Calculated properties

[r2SCAN+rVV10] orthorhombic BeZnTe2 (space group Pna2_1): bulk elastic modulus = 56 GPa
[DFT-r2SCAN] tetragonal Be2GeSiN4 (space group I-4): atomic volume = 8.8 A^3/atom
[DFT-PBEsol] hexagonal Al9Co2La (space group P6/mmm), (11-20) slab, ISPIN = 1: surface energy per unit area = 1.52 J m⁻²
[DFT-r2SCAN] rhombohedral Zr4O (space group R-3): modulus of elasticity in shear = 60 GPa, Young's modulus (Y) = 157 GPa
[DFT-r2SCAN] orthorhombic GaInHf4N2 (space group Pmmn): net magnetic moment μ = 0.00 Bohr magnetons per atom
[DFT-r2SCAN] orthorhombic PdBi3Ge2O11 (space group Pnnn) (remark: the magnetic order is undecided): net magnetic moment μ = 0.05 Bohr magnetons per atom
[DFT-r2SCAN] monoclinic Bi4CoMn4Na (space group C2/m): net magnetic moment μ = 1.69 Bohr magnetons per atom
[DFT-HSE06] tetragonal ZrBaNaSbO6 (space group P4_2/mmc): calculated minimum direct band gap = 5.10 eV
[DFT-HSE06] triclinic V19S36 (space group P1): calculated energy band gap = 0.72 eV
[DFT-r2SCAN] hexagonal ordered Hf0.25Ti0.75N (space group P6_3/mmc), (10-12) slab: workfunction = 3.40 eV
[DFT-r2SCAN] Ca6Cd2As2S5 (space group Cmmm), (010) surface: surface energy per unit area = 0.33 J m⁻²
[DFT-r2SCAN] orthorhombic GaAuZr3 (space group Pmn2_1): atomic volume = 20.4 A^3/atom
[DFT-r2SCAN] hexagonal TaHfC2 (space group P6_3/mmc): modulus of elasticity in shear = 145 GPa, Young's modulus (Y) = 374 GPa [measured: TaHfC2 (alloy, Fm-3m): Young's modulus = 549 GPa (95.7% dense)]
[DFT-r2SCAN] tetragonal GaCsSe2 (space group I-42d): atomic volume = 32.5 A^3/atom
[DFT-r2SCAN] orthorhombic Pt2RhNi3 (space group Cmmm): modulus of elasticity in shear = 97 GPa, Young's modulus (Y) = 257 GPa
[DFT-r2SCAN] orthorhombic Mg16O15 (space group Pmmm): atomic volume = 11.0 A^3/atom